Computed values

crystal	space group	functional	static εr	experiment
Ca₃MgO₄	Cmmm	r²SCAN	17.7	Ca3MgO4 (alloy, Fm-3m): static permittivity = 10 (film, 15 nm, capacitance-voltage)
CrSBr	Pmmn	r2SCAN+rVV10 and HSE06	9.1	-
LiSmP₄O₁₂	C2/c	r²SCAN	6.1	-
Tb₂Se₃	Pnma	r²SCAN	18.2	-
SrV₂O₆	Pnma	r²SCAN	15.6	-
ZrTi2Pt4Sb4	I-42m	r²SCAN	20.8	-
SbSiSe₃	R3̄	r2SCAN and r2SCAN+rVV10	30.1	-
Fe₂BP₃O₁₂	P6₃/m	r2SCAN+U and HSE06	7.7	-